Simulation summary

hafnium tin oxide (HfSnO4) [I41/a, #88] | PBEsol | volume 11.3 A^3/atom
Bi2GeTe4 [I-4m2, #119] | GFN1-xTB (tight binding) | volume 29.2 A^3/atom [experiment: Bi2GeTe4 (R-3m): volume = 29.61 Å³/atom (diffraction)]
strontium tin titanium oxide (Sr2SnTiO6) [Fm-3m, #225] | rigid-ion Morse (force field) | volume 12.7 A^3/atom
ordered Cd0.5Hg0.5Se [P-4m2, #115], pressure: 1 GPa | Stillinger-Weber (force field) | volume 27.4 A^3/atom
CHfNV [R3m, #160] | PBEsol | volume 10.2 A^3/atom
Ge2IrNi2PtSi2 [Pm, #6] | PBEsol | volume 13.8 A^3/atom
bismuth tantalum selenide (BiTaSe4) [P2/m, #10] | PBE+D3(BJ) | volume 25.2 A^3/atom
Hg3S2Se [Imm2] | PBEsol | volume 26.5 A^3/atom
HfO2PbS [P4/mmm, #123], pressure: 6 GPa | PBEsol | volume 16.3 A^3/atom
tungsten rhenium selenide (WReSe4) [P-6m2, #187] | rev-vdW-DF2 | volume 20.4 A^3/atom
ordered BaHf0.5Zr0.5O3 [P4/mmm, #123] | PET-MAD-S 1.6+D3(BJ) (machine-learned potential) | volume 14.6 A^3/atom
H2O [C2221, #20] | SevenNet-l3i5+D3(BJ) (machine-learned potential) | volume 8.4 A^3/atom [experiment: volume = 8.13 Å³/atom (diffraction)]
tungsten oxide (WO3) [P-421m, #113] | PET-MAD-S 1.6 (machine-learned potential) | volume 13.9 A^3/atom [experiment: WO3 (P21/c): volume = 13.22 Å³/atom (diffraction)]
AlGaNP [P3m1, #156] | SevenNet-l3i5 (machine-learned potential) | volume 15.5 A^3/atom
Janus SnSSe [P3m1] | PBE+D3(BJ) | volume 23.9 A^3/atom
SnSi2 [P3m1], -1.2% biaxial strain in the (0001) plane | PBE | volume 24.6 A^3/atom
rubidium gold selenide (RbAu3Se2) [P-3m1, #164], +2.4% (0001) biaxial strain | PET-OMat-S (machine-learned potential) | volume 32.8 A^3/atom [experiment: unstrained RbAu3Se2 (P-3m1): volume = 28.17 Å³/atom (diffraction)]
ordered Sn0.4375Ge0.125Si0.4375 [P3m1, #156], pressure: 2 GPa | PET-MAD-S 1.6 (machine-learned potential) | volume 25.8 A^3/atom
Y2GeSiO7 [Cm] | PBEsol | volume 13.5 A^3/atom
LaAs2 [Cmce] | PBEsol | volume 24.1 A^3/atom [experiment: LaAs2 (Cc): volume = 24.90 Å³/atom (295 K, diffraction)]
intermetallic HfNbNi2 [P4/mmm, #123], pressure: 3 GPa | PBEsol | volume 14.5 A^3/atom
intermetallic AuCu5Sn6 [C2/m, #12], uniaxial strain ε = +1% along [100] | PBE | volume 20.2 A^3/atom
NbAg [Pm-3m] | PET-OMAD-S (machine-learned potential) | volume 17.4 A^3/atom
Ge2O6SiZr [Pmm2, #25] | SevenNet-0 (machine-learned potential) | volume 12.6 A^3/atom